Within r2SCAN meta-GGA, In8RhLa2 (P4/mmm) (nonmagnetic calculation) is found to have a volume of 25.2 A^3/atom. In the lab, In8RhLa2 (P4/mmm) shows a volume of 24.77 Å³/atom (293 K, diffraction).